Calculated properties

Calculations on LaSbSc$_{2}$O$_{6}$ (R32) (at 8 GPa) with r2SCAN yield a cell parameter a of 5.662 angstrom, a lattice constant c of 13.53 angstrom, a D$_{calc}$ of 5.921 g/cc, a mean nearest-neighbour (NN) spacing of 2.101 angstrom, a d$_{min}$(Sc–first shell) of 2.045 angstrom and a longest Sc bond length in the first coordination shell of 2.091 angstrom.
Calculations on Zr$_{3}$Ag (Pm$\bar{3}$m) with PBEsol yield a cell parameter a of 4.344 angstrom, a D$_{calc}$ of 7.728 g/cc, a mean nearest-neighbour (NN) spacing of 3.072 angstrom, a d$_{min}$(Ag–first shell) of 3.072 angstrom and a longest Ag bond length in the first coordination shell of 3.072 angstrom.
With PBEsol, we obtain for W$_{3}$MoSi$_{8}$ (C2/m) a cell parameter a of 12.40 angstrom, a b lattice parameter of 3.203 angstrom, a lattice constant c of 8.457 angstrom, a D$_{calc}$ of 9.013 g/cc, a mean nearest-neighbour (NN) spacing of 2.594 angstrom and an angle between the a and c axes of the conventional cell of 106.9 deg.
With PBE, we obtain for CdInAlO$_{4}$ (Imma) a cell parameter a of 6.085 angstrom, a b lattice parameter of 6.424 angstrom, a lattice constant c of 8.959 angstrom, a D$_{calc}$ of 6.035 g/cc, a mean nearest-neighbour (NN) spacing of 2.025 angstrom and a d$_{min}$(In–first shell) of 2.169 angstrom.
With LDA, we obtain for Sr$_{3}$ZrHfTiO$_{9}$ (Amm2) (at 5 GPa) a cell parameter a of 3.973 angstrom, a b lattice parameter of 5.618 angstrom, a lattice constant c of 16.95 angstrom, a D$_{calc}$ of 6.360 g/cc, a mean nearest-neighbour (NN) spacing of 2.086 angstrom and a d$_{min}$(Zr–first shell) of 2.002 angstrom.
Calculations on GaAlP2 (P-4m2) with LDA yield a cell parameter a of 3.834 angstrom, a lattice constant c of 5.419 angstrom, a D$_{calc}$ of 3.307 g/cc and a mean nearest-neighbour (NN) spacing of 2.346 angstrom.
With PBEsol, we obtain for CoGe$_{2}$ (Cmce) a cell parameter a of 10.78 angstrom, a b lattice parameter of 5.596 angstrom, a lattice constant c of 5.598 angstrom, a D$_{calc}$ of 8.031 g/cc and a mean nearest-neighbour (NN) spacing of 2.444 angstrom. In the lab, CoGe2 (face-centered orthorhombic) shows a density of 7.5 g/cm³.
With PBE, we obtain for C54-TiSi$_{2}$ a cell parameter a of 4.802 angstrom, a b lattice parameter of 8.262 angstrom, a lattice constant c of 8.567 angstrom, a D$_{calc}$ of 4.066 g/cc, a mean nearest-neighbour (NN) spacing of 2.542 angstrom and a d$_{min}$(Ti–first shell) of 2.559 angstrom. In experiments on it, a = 4.8, b = 8.268, c = 8.552 Å (diffraction, on the paper's own axes) and the density is 4 g/cm³ (300 K).